Computed values

[r²SCAN+SOC] CaZnAl [C2/m]: mean density of states in a window of roughly ±0.2 eV centred on EF = 0.429 states/eV per atom
[LDA] TaRu2Si [P4/mmm]: mean density of states in a window of roughly ±0.2 eV centred on EF = 0.631 states/eV per atom, Fermi-surface average of vF = 4.649 10⁵ m/s
[r2SCAN] LiZrCu4 [F-43m], under +3% shear between [110] and [001]: mean density of states in a window of roughly ±0.2 eV centred on EF = 0.552 states/eV per atom, strain energy per atom = 2.616 meV atom⁻¹, σ_shear = 1.978 GPa
[HSE06] LaRu [Pm-3m], fixed YRu cell: mean density of states in a window of roughly ±0.2 eV centred on EF = 0.517 states/eV per atom, Fermi-surface average of vF = 8.064 10⁵ m/s
[HSE06] CaGa4 [I4/mmm]: mean density of states in a window of roughly ±0.2 eV centred on EF = 0.180 states/eV per atom
[r2SCAN] hcp Co [P63/mmc], +2% uniaxial strain along [1-100]: mean density of states in a window of roughly ±0.2 eV centred on EF = 0.776 states/eV per atom, spin polarization near EF = -67.63 %, largest local spin magnetic moment μ_spin = 1.846 Bohr magnetons, strain energy per atom = 2.741 meV atom⁻¹, uniaxial normal stress (compression negative) = 4.087 GPa; vs lab value: unstrained Co (P63/mmc): ordered moment 1.71 μB (powder, for Co)
[PBEsol] ZrNbAlC [P-6m2]: mean density of states in a window of roughly ±0.2 eV centred on EF = 0.382 states/eV per atom, Voigt–Reuss–Hill shear modulus = 104.0 GPa, VRH Young's modulus = 256.4 GPa, structural energy difference relative to the P63mc form = 5.29 meV atom⁻¹, Hill-averaged Poisson ratio = 0.233, longitudinal sound velocity vl (polycrystalline) = 7.066 km/s
[optPBE-vdW] PtPdCd [C2/m], fixed PtPdIn cell: mean density of states in a window of roughly ±0.2 eV centred on EF = 0.603 states/eV per atom
[PBEsol+SOC] CaPtSiGe2 [I4mm], +2.4% (110) biaxial strain, out-of-plane dimension fixed: mean density of states in a window of roughly ±0.2 eV centred on EF = 0.326 states/eV per atom
[LDA] BaIrF6 [R-3m], +1.5% biaxial strain in the (11-20) plane: mean density of states in a window of roughly ±0.2 eV centred on EF = 0.963 states/eV per atom, spin polarization near EF = -92.44 %, largest local spin magnetic moment μ_spin = 0.677 Bohr magnetons
[rVV10] TaMoS3Se [P3m1]: mean density of states in a window of roughly ±0.2 eV centred on EF = 0.446 states/eV per atom
[SCAN] ordered BaGa0.5Al0.5 [R3m], +4.5% (0001) biaxial strain: mean density of states in a window of roughly ±0.2 eV centred on EF = 0.592 states/eV per atom